First-principles data

1. Ge3Si3N8 (R3): PET-OMAD-S (machine-learned potential) elastic constant C$_{44}$ 100.8 GPa, VRH Poisson's ratio 0.280, calculated Vickers hardness (empirical relation) 17.38 GPa, longitudinal wave velocity of the polycrystalline aggregate 8.940 km s⁻¹, polycrystalline transverse sound velocity 4.944 km s⁻¹, Debye temperature derived from elastic moduli 750.5 K
2. LaSmCuO$_4$ (I4mm): MACE-MPA-0 (machine-learned potential) elastic constant C$_{44}$ 36.08 GPa, VRH Poisson's ratio 0.312, longitudinal wave velocity of the polycrystalline aggregate 5.388 km s⁻¹, polycrystalline transverse sound velocity 2.816 km s⁻¹, Debye temperature derived from elastic moduli 389.2 K
3. wurtzite CdTe (P6$_3$mc), input structure: wurtzite (B4): PET-OMat-S (machine-learned potential) elastic constant C$_{44}$ 10.91 GPa, VRH Poisson's ratio 0.326, longitudinal wave velocity of the polycrystalline aggregate 2.995 km s⁻¹, polycrystalline transverse sound velocity 1.522 km s⁻¹, Debye temperature derived from elastic moduli 153.2 K; vs experiment: CdTe (F-43m): Debye temperature 162 K; CdTe (zincblende, F-43m): Poisson's ratio 0.41, longitudinal speed of sound 3.4 km/s (300 K), transverse speed of sound 1.7 km/s (300 K)
4. PbTiO$_2$Te (P4mm): SevenNet-l3i5 (machine-learned potential) elastic constant C$_{44}$ 11.79 GPa, VRH Poisson's ratio 0.356, longitudinal wave velocity of the polycrystalline aggregate 3.749 km s⁻¹, polycrystalline transverse sound velocity 1.772 km s⁻¹, Debye temperature derived from elastic moduli 218.4 K
5. Ta2VN3 (P-6): PET-OMAD-S (machine-learned potential) elastic constant C$_{44}$ 189.9 GPa
6. Pt: PBE elastic constant C$_{44}$ 74.18 GPa; vs experiment: C44 76.5 GPa (single crystal, 300 K)
7. PbAl2HfO6 (P4/mmm): MACE-MPA-0 (machine-learned potential) elastic constant C$_{44}$ 116.8 GPa, VRH Poisson's ratio 0.249, longitudinal wave velocity of the polycrystalline aggregate 6.022 km s⁻¹, polycrystalline transverse sound velocity 3.482 km s⁻¹, Debye temperature derived from elastic moduli 524.8 K
8. Sn2RbAsBr2 (No. 187): PBEsol elastic constant C$_{44}$ 19.26 GPa, VRH Poisson's ratio 0.319, longitudinal wave velocity of the polycrystalline aggregate 3.131 km s⁻¹, polycrystalline transverse sound velocity 1.614 km s⁻¹, Debye temperature derived from elastic moduli 171.0 K
9. Li$_4$ClI$_3$ (P3m1): MACE-MPA-0+D3(BJ) (machine-learned potential) elastic constant C$_{44}$ 5.39 GPa, VRH Poisson's ratio 0.327
10. rock-salt HfN (Fm-3m): PBE elastic constant C$_{44}$ 125.5 GPa, VRH Poisson's ratio 0.250, longitudinal wave velocity of the polycrystalline aggregate 5.936 km s⁻¹, polycrystalline transverse sound velocity 3.425 km s⁻¹, Debye temperature derived from elastic moduli 500.4 K; vs experiment: C44 150 GPa (rock salt), Poisson's ratio 0.28 (sound velocity), Debye temperature 291 K (NaCl type, 298 K, diffraction, X-ray Debye-Waller factors)
11. NbMoCN (P3m1): MACE-MPA-0 (machine-learned potential) elastic constant C$_{44}$ 117.5 GPa, VRH Poisson's ratio 0.329, longitudinal wave velocity of the polycrystalline aggregate 7.776 km s⁻¹, polycrystalline transverse sound velocity 3.928 km s⁻¹, Debye temperature derived from elastic moduli 593.6 K
12. BaNi2AsP (I4mm): MACE-MPA-0 (machine-learned potential) elastic constant C$_{44}$ 34.85 GPa, VRH Poisson's ratio 0.307, longitudinal wave velocity of the polycrystalline aggregate 4.282 km s⁻¹, polycrystalline transverse sound velocity 2.259 km s⁻¹, Debye temperature derived from elastic moduli 280.3 K
13. Ru (Fm-3m): LDA elastic constant C$_{44}$ 286.2 GPa, VRH Poisson's ratio 0.251, longitudinal wave velocity of the polycrystalline aggregate 7.138 km s⁻¹, polycrystalline transverse sound velocity 4.116 km s⁻¹, Debye temperature derived from elastic moduli 576.6 K; vs experiment: Ru (P63/mmc): longitudinal speed of sound 6530 m/s, transverse speed of sound 3.93 km/s (single crystal, 295 K), Debye temperature 555 K (compiled low-temperature limit); Ru (hcp, P63/mmc): Poisson's ratio 0.25
14. MgZnGe$_2$O$_6$ (R3): SevenNet-l3i5 (machine-learned potential) elastic constant C$_{44}$ 47.17 GPa, VRH Poisson's ratio 0.309, longitudinal wave velocity of the polycrystalline aggregate 6.886 km s⁻¹, polycrystalline transverse sound velocity 3.622 km s⁻¹, Debye temperature derived from elastic moduli 555.6 K
15. PdPtSi (P$\bar{6}$2m): PET-OMat-S (machine-learned potential) elastic constant C$_{44}$ 75.69 GPa, VRH Poisson's ratio 0.374, longitudinal wave velocity of the polycrystalline aggregate 4.570 km s⁻¹, polycrystalline transverse sound velocity 2.053 km s⁻¹, Debye temperature derived from elastic moduli 281.1 K
16. TlGaSeTe (P$\bar{6}$m2): PBE+D3(BJ) (remark: doubtful) elastic constant C$_{44}$ 7.76 GPa, VRH Poisson's ratio 0.282
17. CoNiCu (P3m1): PET-OMat-S (machine-learned potential) elastic constant C$_{44}$ 62.77 GPa, VRH Poisson's ratio 0.313, longitudinal wave velocity of the polycrystalline aggregate 5.551 km s⁻¹, polycrystalline transverse sound velocity 2.895 km s⁻¹, Debye temperature derived from elastic moduli 432.0 K
18. In$_2$AlAs$_3$ (P3m1): PET-OMAD-S (machine-learned potential) elastic constant C$_{44}$ 23.54 GPa, VRH Poisson's ratio 0.293, calculated Vickers hardness (empirical relation) 4.119 GPa, longitudinal wave velocity of the polycrystalline aggregate 4.300 km s⁻¹, polycrystalline transverse sound velocity 2.325 km s⁻¹, Debye temperature derived from elastic moduli 259.5 K
19. rock-salt ZrN (Fm-3m), at 10 GPa: PBE elastic constant C$_{44}$ 125.9 GPa, VRH Poisson's ratio 0.260, longitudinal wave velocity of the polycrystalline aggregate 8.310 km s⁻¹, polycrystalline transverse sound velocity 4.734 km s⁻¹, Debye temperature derived from elastic moduli 690.1 K; vs experiment: ZrN (B1, Fm-3m) at ambient pressure: Debye temperature 515 K (calorimetric, computed per mole of metal atoms only, low-temperature specific heat); ZrN (Fm-3m) at ambient pressure: Poisson's ratio 0.25; ZrN (rock salt, Fm-3m) at ambient pressure: C44 138 GPa
20. BaBi2 (P6/mmm): PET-MAD-S 1.6 (machine-learned potential) elastic constant C$_{44}$ 7.95 GPa, VRH Poisson's ratio 0.349, longitudinal wave velocity of the polycrystalline aggregate 2.295 km s⁻¹, polycrystalline transverse sound velocity 1.106 km s⁻¹, Debye temperature derived from elastic moduli 108.1 K
21. InGaAlSb3 (P3m1): PET-MAD-S 1.6 (machine-learned potential) elastic constant C$_{44}$ 21.79 GPa, VRH Poisson's ratio 0.277, calculated Vickers hardness (empirical relation) 3.659 GPa, longitudinal wave velocity of the polycrystalline aggregate 3.913 km s⁻¹, polycrystalline transverse sound velocity 2.172 km s⁻¹, Debye temperature derived from elastic moduli 229.1 K
22. CoAgCu2 (R3m): EAM (force field) elastic constant C$_{44}$ 28.54 GPa, VRH Poisson's ratio 0.382, longitudinal wave velocity of the polycrystalline aggregate 4.325 km s⁻¹, polycrystalline transverse sound velocity 1.889 km s⁻¹, Debye temperature derived from elastic moduli 268.1 K
23. InBSb$_2$ (P$\bar{4}$m2): PET-OMat-S (machine-learned potential) elastic constant C$_{44}$ 33.73 GPa, VRH Poisson's ratio 0.322, calculated Vickers hardness (empirical relation) 3.371 GPa, longitudinal wave velocity of the polycrystalline aggregate 3.837 km s⁻¹, polycrystalline transverse sound velocity 1.965 km s⁻¹, Debye temperature derived from elastic moduli 219.8 K
24. MoSiC$_2$ (P$\bar{4}$m2): PET-OMat-S (machine-learned potential) elastic constant C$_{44}$ 55.26 GPa
25. ScInAl$_2$N$_4$ (I$\bar{4}$): PET-OMAD-S (machine-learned potential) elastic constant C$_{44}$ 95.22 GPa, VRH Poisson's ratio 0.325, longitudinal wave velocity of the polycrystalline aggregate 7.484 km s⁻¹, polycrystalline transverse sound velocity 3.813 km s⁻¹, Debye temperature derived from elastic moduli 548.5 K
26. ScInN$_2$ (P4/mmm): PET-MAD-S 1.6 (machine-learned potential) elastic constant C$_{44}$ 134.8 GPa, VRH Poisson's ratio 0.235, longitudinal wave velocity of the polycrystalline aggregate 7.456 km s⁻¹, polycrystalline transverse sound velocity 4.386 km s⁻¹, Debye temperature derived from elastic moduli 632.5 K
27. Ce$_2$AuO$_4$ (I4/mmm): SevenNet-l3i5 (machine-learned potential) elastic constant C$_{44}$ 4.09 GPa
28. Ba$_6$GaN$_5$ (P6$_3$/mcm): PBE elastic constant C$_{44}$ 5.35 GPa, VRH Poisson's ratio 0.383
29. CuZn$_3$O$_4$ (P3m1): MACE-MPA-0 (machine-learned potential) elastic constant C$_{44}$ 25.58 GPa, VRH Poisson's ratio 0.388, longitudinal wave velocity of the polycrystalline aggregate 5.568 km s⁻¹, polycrystalline transverse sound velocity 2.381 km s⁻¹, Debye temperature derived from elastic moduli 347.4 K
30. TiSi$_4$C$_5$ (R3m): SevenNet-l3i5 (machine-learned potential) elastic constant C$_{44}$ 27.08 GPa, VRH Poisson's ratio 0.335, longitudinal wave velocity of the polycrystalline aggregate 8.880 km s⁻¹, polycrystalline transverse sound velocity 4.420 km s⁻¹, Debye temperature derived from elastic moduli 663.7 K
31. Ti2RuFeO6 (R3): CHGNet 0.3.0 (machine-learned potential) elastic constant C$_{44}$ 14.24 GPa, VRH Poisson's ratio 0.425, longitudinal wave velocity of the polycrystalline aggregate 5.657 km s⁻¹, polycrystalline transverse sound velocity 2.042 km s⁻¹, Debye temperature derived from elastic moduli 312.7 K
32. La$_2$PN (P4/mmm): r2SCAN elastic constant C$_{44}$ 49.17 GPa, VRH Poisson's ratio 0.243, longitudinal wave velocity of the polycrystalline aggregate 5.447 km s⁻¹, polycrystalline transverse sound velocity 3.174 km s⁻¹, Debye temperature derived from elastic moduli 365.5 K